First-principles data

Mg(VO)2(PO4)2 [P21/c, No. 14] by r2SCAN+U and HSE06 → static dielectric constant ε_0 9
KGdGeS4 [P21, No. 4] by r2SCAN+rVV10 and HSE06 → static dielectric constant ε_0 9
yttrium(III) fluoride [Pm-3m, No. 221] by r²SCAN → static dielectric constant ε_0 6; vs experiment: YF3 (Pnma): static permittivity 9.723 (along b, 295 K, polarized infrared reflectance)
BaTe2O6 [Cmcm, No. 63] by r²SCAN → static dielectric constant ε_0 27; vs experiment: static permittivity 21 (ceramic, microwave frequency)
lithium strontium orthophosphate [P61, No. 169] by r²SCAN → static dielectric constant ε_0 8
CaSb2F8 [C2/m] by r2SCAN and r2SCAN+rVV10 → static dielectric constant ε_0 13
RbScHBP2O9 [P-1] by r²SCAN → static dielectric constant ε_0 7
C4H6CoO6 [P21/c, No. 14] by r2SCAN+U+rVV10 and HSE06 → static dielectric constant ε_0 4
tetragonal lanthanum orthovanadate by r²SCAN → static dielectric constant ε_0 12
NdP3O9 [C2221] by r²SCAN → static dielectric constant ε_0 7
ScTaIr2Sb2 [Pmn21, No. 31] by r²SCAN → static dielectric constant ε_0 21
Ba2Cu2ZrSe5 [C2/m, No. 12] by r2SCAN and r2SCAN+rVV10 → static dielectric constant ε_0 31
BiInS3 [Ama2] by r2SCAN and r2SCAN+rVV10 → static dielectric constant ε_0 21
Rb2Co(SO4)2·6H2O [P21/c] by r2SCAN+U and HSE06 → static dielectric constant ε_0 5
LaGa(PO4)2 [P-3, No. 147] by r²SCAN → static dielectric constant ε_0 17
SrCa3Sn4O12 [Pm] by r²SCAN → static dielectric constant ε_0 16
ZnIn2Se2S2 [C2] by r2SCAN and r2SCAN+rVV10 → static dielectric constant ε_0 10
La3ONS2 [C2/m, No. 12] by r²SCAN → static dielectric constant ε_0 18
AgInSnTe4 [I-4, No. 82] by r2SCAN and r2SCAN+rVV10 → static dielectric constant ε_0 13
MgPtAu2O4 [P2/m, No. 10] by r²SCAN → static dielectric constant ε_0 13
sodium nickel carbonophosphate [P21/m, No. 11] by r2SCAN+U and HSE06 → static dielectric constant ε_0 6
scheelite-type erbium vanadate by r²SCAN → static dielectric constant ε_0 16
β-sodium lithium sulfate by r²SCAN → static dielectric constant ε_0 6
RbBi(SCN)4 [P21212, No. 18] by r²SCAN → static dielectric constant ε_0 13